According to PBEsol, In2GaP3 (P3m1) (remark: without LO-TO splitting) has a highest-frequency Γ mode without LO–TO splitting of 367 cm⁻¹.

According to PBEsol, CaPbWO6 (P312) (in the unit cell of SrPbWO6) (remark: without LO-TO splitting) has a highest-frequency Γ mode without LO–TO splitting of 728 cm⁻¹.

According to PET-OMAD-S (machine-learned potential), LaAg2Al2 (I4/mmm) (remark: doubtful: it relaxed to a cell whose proportions differ from the given one's by over 8%; without LO-TO splitting) has a highest-frequency Γ mode without LO–TO splitting of 343 cm⁻¹.

At the AM05 level, ScRh3 (P6_3/mmc) (remark: without LO-TO splitting) shows a highest-frequency Γ mode without LO–TO splitting of 252 cm⁻¹.

At the PBEsol level, Ba2Zn2SiSn (P-6m2) (remark: without LO-TO splitting) shows a highest-frequency Γ mode without LO–TO splitting of 230 cm⁻¹.

At the r2SCAN level, AuZn5 (P-62m) (at 5 GPa) (remark: without LO-TO splitting) shows a highest-frequency Γ mode without LO–TO splitting of 224 cm⁻¹.

At the r2SCAN level, LiO (P4_2/mnm) (at a pressure of 6 GPa) (remark: without LO-TO splitting) shows a highest-frequency Γ mode without LO–TO splitting of 885 cm⁻¹. Measurements on LiO (P63/mmc) at ambient pressure find a highest zone-centre phonon of 790 cm⁻¹ (powder, Raman).

According to PET-OMat-S (machine-learned potential), SrAg2GeS4 (I222) (remark: without LO-TO splitting) has a highest-frequency Γ mode without LO–TO splitting of 363 cm⁻¹.

At the PET-MAD-S 1.6+D3(BJ) (machine-learned potential) level, As2OSeS (P1) ((010) plane strained biaxially by -2.4%) (remark: without LO-TO splitting) shows a highest-frequency Γ mode without LO–TO splitting of 703 cm⁻¹.

According to r2SCAN, InGa3P3As (R3m) ((0001) plane strained biaxially by -1%) (remark: without LO-TO splitting) has a highest-frequency Γ mode without LO–TO splitting of 374 cm⁻¹.

According to PBEsol, BaAgPO4 (I-4) (remark: without LO-TO splitting) has a highest-frequency Γ mode without LO–TO splitting of 983 cm⁻¹.

At the PET-MAD-S 1.6 (machine-learned potential) level, Ca2AgCuP2 (P-6m2) (remark: without LO-TO splitting) shows a highest-frequency Γ mode without LO–TO splitting of 308 cm⁻¹.

According to PBEsol, PdIn (Pnma) (remark: without LO-TO splitting) has a highest-frequency Γ mode without LO–TO splitting of 193 cm⁻¹.

According to PET-MAD-S 1.6+D3(BJ) (machine-learned potential), TiSn3S3Se5 (P3m1) (uniaxial strain ε = -0.8% along [1-100]) (remark: without LO-TO splitting) has a highest-frequency Γ mode without LO–TO splitting of 342 cm⁻¹.

At the r2SCAN level, CuAu-ordered In0.5Ga0.5Sb (P-4m2) (remark: without LO-TO splitting) shows a highest-frequency Γ mode without LO–TO splitting of 205 cm⁻¹.

At the MACE-MPA-0 (machine-learned potential) level, Ga4AlNAs4 (R3m) (remark: without LO-TO splitting) shows a highest-frequency Γ mode without LO–TO splitting of 635 cm⁻¹.

At the HSE06 level, K2NaBi (P6_3/mmc) ((0001) plane strained biaxially by -2%) (remark: without LO-TO splitting) shows a highest-frequency Γ mode without LO–TO splitting of 158 cm⁻¹.

At the SevenNet-l3i5 (machine-learned potential) level, Cs2KPdCl5F (Cm) (remark: without LO-TO splitting) shows a highest-frequency Γ mode without LO–TO splitting of 409 cm⁻¹.

At the HSE03 level, MgCd3S3Se (P3m1) (at a pressure of 2 GPa) (remark: without LO-TO splitting) shows a highest-frequency Γ mode without LO–TO splitting of 332 cm⁻¹.

According to PBEsol, MnCo (Pm-3m) (remark: without LO-TO splitting) has a highest-frequency Γ mode without LO–TO splitting of 274 cm⁻¹.

At the PET-OMat-S (machine-learned potential) level, Zn4Cu2Ga (I4/mmm) (remark: without LO-TO splitting) shows a highest-frequency Γ mode without LO–TO splitting of 237 cm⁻¹.

At the PET-OMAD-S (machine-learned potential) level, MgCu2Zn3 (P6/mmm) (remark: without LO-TO splitting) shows a highest-frequency Γ mode without LO–TO splitting of 310 cm⁻¹.

At the PBEsol level, ordered Cd0.75Zn0.25Se (Amm2) (remark: without LO-TO splitting) shows a highest-frequency Γ mode without LO–TO splitting of 195 cm⁻¹.

According to PBEsol, SiC (Imm2) (at a pressure of 16 GPa) (remark: without LO-TO splitting) has a highest-frequency Γ mode without LO–TO splitting of 1021 cm⁻¹. In the lab, SiC (3-layer polytype, F-43m) at ambient pressure shows a highest zone-centre phonon of 795 cm⁻¹ (Raman).